r²SCAN+rVV10 run on GeSb2S2Te2 (R-3m, no. 166) (remark: doubtful) finished: density of states within about 0.2 eV of the Fermi level = 0.034 states/eV per atom
PBEsol run on L12 TiCo3 (Pm-3m) finished: density of states within about 0.2 eV of the Fermi level = 1.147 states/eV per atom, mean Fermi velocity = 2.407 10⁵ m/s, spin polarisation near the Fermi level = -67.34 %, largest spin moment on one atom = 1.078 μB
PBEsol run on ReIrCu2P6 (R-3, no. 148), at 4 gigapascals finished: density of states within about 0.2 eV of the Fermi level = 0.442 states/eV per atom
PBE run on TiCr3Al2C2 (P3m1) finished: density of states within about 0.2 eV of the Fermi level = 0.598 states/eV per atom
PBEsol run on Hf2ZrTi2N5 (Imm2), +1.6% biaxial strain in the (100) plane finished: density of states within about 0.2 eV of the Fermi level = 0.400 states/eV per atom
r2SCAN run on AsNbSe4, two-dimensional crystal, at the lattice parameters of AsNbS4 finished: density of states within about 0.2 eV of the Fermi level = 0.248 states/eV per atom
LDA run on 1T-PtSe2 finished: density of states within about 0.2 eV of the Fermi level = 0.254 states/eV per atom, shear modulus (Hill average) = 40.68 GPa, Young's modulus (Hill average) = 103.6 GPa, elastic constant C11 = 190.2 GPa, elastic constant C12 = 67.79 GPa, elastic constant C13 = 55.87 GPa
PBEsol run on SnRuAs2 (R3m, no. 160) finished: density of states within about 0.2 eV of the Fermi level = 0.601 states/eV per atom, mean Fermi velocity = 4.740 10⁵ m/s
PBEsol run on Pb2RuTaO6 (P4/mmm, no. 123), under uniaxial strain of +2% in the [001] direction, other dimensions fixed finished: density of states within about 0.2 eV of the Fermi level = 0.295 states/eV per atom, spin polarisation near the Fermi level = -41.16 %, largest spin moment on one atom = 0.727 μB, energy relative to the unstrained cell = 5.092 meV/atom, uniaxial stress, positive in tension = 6.597 GPa
r2SCAN run on PdNi3Ge2Si2 (Pm, no. 6), +2.4% biaxial strain parallel to (100), zero out-of-plane strain finished: density of states within about 0.2 eV of the Fermi level = 0.289 states/eV per atom
r2SCAN run on NiAl (C2/m, no. 12) finished: density of states within about 0.2 eV of the Fermi level = 0.489 states/eV per atom
revPBE run on CdSnAs2 (R-3m, no. 166) finished: density of states within about 0.2 eV of the Fermi level = 0.618 states/eV per atom, mean Fermi velocity = 7.005 10⁵ m/s, shear modulus (Hill average) = 24.68 GPa, Young's modulus (Hill average) = 65.12 GPa, energy relative to the I-42d structure = 153.7 meV/atom, Poisson's ratio (Hill average) = 0.320; vs observed: CdSnAs2 (I-42d): Young's modulus 75.3 GPa
r²SCAN+rVV10 run on CdIn2HfO6 (P-6m2) finished: density of states within about 0.2 eV of the Fermi level = 0.106 states/eV per atom
r²SCAN+D3(BJ)-ATM run on BiNbSi2 (P63mc, no. 186) finished: density of states within about 0.2 eV of the Fermi level = 0.423 states/eV per atom
r2SCAN run on TiS (R-3m, no. 166) finished: density of states within about 0.2 eV of the Fermi level = 0.763 states/eV per atom
PW91 run on Ta2Hf2CN3 (P-6m2, no. 187) finished: density of states within about 0.2 eV of the Fermi level = 0.333 states/eV per atom
SCAN run on MnP-type PdSi, +1.5% isotropic strain within the (001) plane finished: density of states within about 0.2 eV of the Fermi level = 0.273 states/eV per atom
SCAN run on Ti2WMoSi4 (Pm, no. 6), +2% isotropic strain within the (001) plane finished: density of states within about 0.2 eV of the Fermi level = 0.389 states/eV per atom
PBE run on WC-type NbN finished: density of states within about 0.2 eV of the Fermi level = 0.114 states/eV per atom
r²SCAN+rVV10 run on LaPt3B (P6/mmm), +1.6% biaxial strain in the (0001) plane, other dimensions held finished: density of states within about 0.2 eV of the Fermi level = 0.408 states/eV per atom
PBEsol run on Ir2GaSb (P-6m2, no. 187) finished: density of states within about 0.2 eV of the Fermi level = 0.401 states/eV per atom, mean Fermi velocity = 7.256 10⁵ m/s
PW91 run on AgC6 (P6/mmm, no. 191) finished: density of states within about 0.2 eV of the Fermi level = 0.129 states/eV per atom
PBEsol run on ZrMoC2 (R-3m, no. 166) finished: density of states within about 0.2 eV of the Fermi level = 0.329 states/eV per atom, mean Fermi velocity = 4.896 10⁵ m/s
LDA run on PtBi2 (I4/mmm, no. 139), +2% isotropic strain within the (001) plane finished: density of states within about 0.2 eV of the Fermi level = 0.454 states/eV per atom
RPBE run on NiAu (R-3m, no. 166) finished: density of states within about 0.2 eV of the Fermi level = 1.264 states/eV per atom, mean Fermi velocity = 2.943 10⁵ m/s, spin polarisation near the Fermi level = -68.35 %, largest spin moment on one atom = 0.489 μB
PBE run on InAlSb2 (Cm, no. 8), -1% isotropic strain within the (100) plane finished: density of states within about 0.2 eV of the Fermi level = 0.431 states/eV per atom, energy relative to the unstrained cell = 1.815 meV/atom, mean in-plane stress, positive in tension = -0.901 GPa
PBEsol run on Co2Ni2Al3 (R-3m, no. 166), -1.2% isotropic strain within the (0001) plane finished: density of states within about 0.2 eV of the Fermi level = 1.048 states/eV per atom, spin polarisation near the Fermi level = -45.50 %, largest spin moment on one atom = 1.274 μB, energy relative to the unstrained cell = 4.057 meV/atom, mean in-plane stress, positive in tension = -3.897 GPa
rev-vdW-DF2 run on VCl3 (R-3), on the lattice of CrCl3 finished: density of states within about 0.2 eV of the Fermi level = 0.968 states/eV per atom, spin polarisation near the Fermi level = 100 %, largest spin moment on one atom = 1.848 μB
PBE run on Ba2BiTaO6 (P4/mmm, no. 123) finished: density of states within about 0.2 eV of the Fermi level = 0.098 states/eV per atom
LDA run on RhIrO4 (Cmmm, no. 65), under uniaxial strain of +1.6% in the [001] direction, other dimensions fixed finished: density of states within about 0.2 eV of the Fermi level = 0.517 states/eV per atom
WC run on B20 PtAl finished: density of states within about 0.2 eV of the Fermi level = 0.169 states/eV per atom
r2SCAN run on delta-YH2 (Fm-3m) finished: density of states within about 0.2 eV of the Fermi level = 0.215 states/eV per atom, mean Fermi velocity = 6.735 10⁵ m/s, shear modulus (Hill average) = 57.12 GPa, Young's modulus (Hill average) = 140.0 GPa, elastic constant C11 = 136.4 GPa, elastic constant C12 = 59.43 GPa; vs observed: shear modulus 56.6 GPa (polycrystal, resonant ultrasound spectroscopy), Young's modulus 139 GPa (polycrystal, resonant ultrasound spectroscopy)